First-principles data

formula; symmetry; case; theory; remark; result; measured
In3GaTe2Se2; C2; -; r²SCAN; -; "length of lattice vector a 10.84 angstrom; unit cell dimension b 8.560 angstrom; unit-cell edge length c 6.731 angstrom; density 5.606 g cm⁻³; avg. NN distance rNN 2.712 angstrom; conventional unit cell angle β 128.3 deg"; -
trigonal C2 N1 Nb1 W2; No. 156; P_{N} defect, on 1 of 4 sublattice sites; DFT-LDA; -; "length of lattice vector a 2.938 angstrom; unit-cell edge length c 8.613 angstrom; mean dopant–neighbour distance over the 6 closest atoms 2.320 angstrom; volume change per atom 3.795 %"; -
trigonal Nb1 Se4 W1; No. 164; -; PBE+D3(BJ); -; "length of lattice vector a 3.349 angstrom; unit-cell edge length c 25.37 angstrom"; -
monoclinic Pt3 S1 Se5; No. 8; -; r2SCAN+D3(BJ); -; "length of lattice vector a 12.33 angstrom; unit cell dimension b 3.695 angstrom; unit-cell edge length c 8.298 angstrom"; -
tetragonal Au1 Ga1 Ge1 Se4; No. 82; -; GGA-PBE; -; "length of lattice vector a 5.775 angstrom; unit-cell edge length c 10.87 angstrom; density 6.003 g cm⁻³; avg. NN distance rNN 2.461 angstrom; average distance d_avg from Se to the 3 nearest atoms 2.506 angstrom"; -
tetragonal Bi2 Pt2 Sc1 Y1; No. 115; -; r²SCAN; -; "length of lattice vector a 4.665 angstrom; unit-cell edge length c 6.602 angstrom"; -
rhombohedral La2 O6 Pb1 Ti1; No. 148; -; GGA-PBE; -; "length of lattice vector a 6.131 angstrom; unit-cell edge length c 14.19 angstrom"; -
NbW2Mo3; Amm2; -; GGA-PBE; -; "length of lattice vector a 3.185 angstrom; unit cell dimension b 4.521 angstrom; unit-cell edge length c 13.50 angstrom; density 12.78 g cm⁻³; avg. NN distance rNN 2.737 angstrom; minimum nearest-neighbour distance 2.722 angstrom"; -
trigonal C2 Si1 Ta1; No. 156; -; GGA-PBE; -; "length of lattice vector a 3.216 angstrom; unit-cell edge length c 16.65 angstrom"; -
trigonal Nb1 Se3 Te1 W1; No. 156; Bi_{Nb} defect, on 1 of 4 sublattice sites; r2SCAN+D3(BJ); -; "length of lattice vector a 3.510 angstrom; unit-cell edge length c 13.15 angstrom; mean dopant–neighbour distance over the 6 closest atoms 2.809 angstrom; volume change per atom 4.476 %"; -
orthorhombic Mo1 Re1 S2 Te2; No. 44; -; r²SCAN; -; "length of lattice vector a 7.026 angstrom; unit cell dimension b 7.349 angstrom; unit-cell edge length c 10.31 angstrom"; -
CaMg2; P63/mmc; -; r²SCAN; doubtful: the k-mesh, or the interpolation on it, may be too coarse; "length of lattice vector a 6.274 angstrom; unit-cell edge length c 9.951 angstrom"; a = 6.271, c = 10.17 Å